First-principles data

compound & space group & system & method & remark & bulk elastic modulus [GPa] & measured \\
\hline
Hg2STe & P3m1 & on the lattice of Cd2STe & PET-MAD-S 1.6+D3(BJ) (machine-learned potential) & - & 53 & - \\
sodium (Na) & Im$\bar{3}$m, No. 229 & - & DFT-PBE & - & 8 & bulk modulus = 6.5 GPa \\
Ti$_2$Nb$_2$CN$_3$ & Cmmm, No. 65 & - & PET-MAD-S 1.6 (machine-learned potential) & - & 279 & - \\
Cu$_2$AgNi & R3m, No. 160 & - & SevenNet-l3i5 (machine-learned potential) & - & 138 & - \\
ordered ZnTe$_{0.75}$S$_{0.25}$ & Cm, No. 8 & - & PET-OMat-S+D3(BJ) (machine-learned potential) & - & 53 & - \\
Co2Ag2AlAs & P3m1 & - & PET-OMat-S (machine-learned potential) & - & 91 & - \\
body-centered cubic vanadium & - & - & MACE-MPA-0 (machine-learned potential) & - & 185 & bulk modulus = 161.9 GPa (isothermal) \\
Sn$_2$SO$_3$ & R$\bar{3}$m, No. 166 & - & MACE-MPA-0 (machine-learned potential) & - & 64 & - \\
Li2FeO3 & Cmc21 & - & PET-OMat-S (machine-learned potential) & - & 65 & - \\
rock-salt InN & Fm-3m & - & DFT-PBE & - & 155 & bulk modulus = 170 GPa \\
Sc$_3$HfN$_4$ & Pm$\bar{3}$m, No. 221 & - & DFT-PBE & - & 221 & - \\
InTlSSe & R3m, No. 160 & - & SevenNet-l3i5 (machine-learned potential) & - & 43 & - \\
SnOS & P2$_1$3, No. 198 & - & CHGNet 0.3.0 (machine-learned potential) & - & 106 & - \\
Nb$_4$CN$_2$ & I4/mmm, No. 139 & - & SevenNet-0 (machine-learned potential) & - & 231 & - \\
ZnPb$_2$S$_2$Se & Cm, No. 8 & - & PET-MAD-S 1.6 (machine-learned potential) & - & 19 & - \\
NbTaAl10 & R-3 & - & PET-OMAD-S (machine-learned potential) & - & 103 & - \\
Ti$_2$LaLiO$_6$ & P4/mmm, No. 123 & - & SevenNet-l3i5 (machine-learned potential) & - & 178 & - \\
MoNb & Cmm2, No. 35 & - & PET-OMat-S (machine-learned potential) & - & 208 & - \\
CuMg$_3$O$_4$ & Pm$\bar{3}$m, No. 221 & - & CHGNet 0.3.0 (machine-learned potential) & - & 144 & - \\
ZnAg & Pm$\bar{3}$m, No. 221 & in the MnZn lattice & DFT-PBE & - & 187 & - \\
NiVSi & F$\bar{4}$3m, No. 216 & in the TaNiSi lattice & MACE-MPA-0 (machine-learned potential) & - & 98 & - \\
iridium oxide (IrO$_2$) & P4$_2$/mnm, No. 136 & - & DFT-PBEsol & - & 301 & - \\
SnNbZr$_2$Te$_8$ & P2/m, No. 10 & - & MACE-MPA-0 (machine-learned potential) & doubtful: it relaxed to a cell whose proportions differ from the given one's by over 8% & 13 & - \\
V$_3$Ta$_3$B$_8$ & Cm, No. 8 & - & MACE-MPA-0 (machine-learned potential) & - & 339 & - \\